formula, symmetry, functional, remark, result
Cs2NiO2, R-3m, r²SCAN, the magnetic order is undecided, largest atom-resolved magnetic moment 1.26 Bohr magnetons; magnetization 0.15 T; E(lowest non-FM order) − E(FM) 0.0 meV per magnetic atom
Sr2EuWO6, P21/c, r²SCAN, -, largest atom-resolved magnetic moment 6.47 Bohr magnetons; magnetization 0.56 T; magnitude of the spin polarization at the Fermi level 100 %; E(lowest non-FM order) − E(FM) 9 meV per magnetic atom
Li2Mg(CO3)2, P-1, PBE0, -, total magnetic moment per atom 0.00 μ_B/atom
AgMnF3, Pnma, r²SCAN, -, volume 13.4 Å3/atom
Li2FeO3, Fdd2, r²SCAN, -, volume 8.3 Å3/atom
KNaAg3F5, R3m, r2SCAN+U, -, volume 14.8 Å3/atom
NaLi(O2)2, C2, r²SCAN, -, calculated smallest direct gap 0.50 eV
NiCrF5, Immm, r2SCAN+U, -, E_form -2.63 eV/atom
CaAlO(BO3), Pnma, r²SCAN, -, E_form -3.13 eV/atom
Bi2Si2O7, P-1, HSE06, -, calculated smallest direct gap 4.91 eV
Rb2NiVCl6, Fm-3m, r2SCAN+U, -, E_form -1.68 eV/atom
NiTeSe, P21/c, "a Pourbaix diagram (r2SCAN, with tabulated energies of ions and oxides)", -, "atomic fraction lost to dissolution or gas evolution at pH 0 and 0 V (excluding O and H) 67 %; volume of O-bearing solid corrosion products normalized to the volume of material consumed (pH 0, 0 V) 0.0; Gibbs free energy relative to the stable Pourbaix phases at 0 V and pH 0 0.17 eV/atom"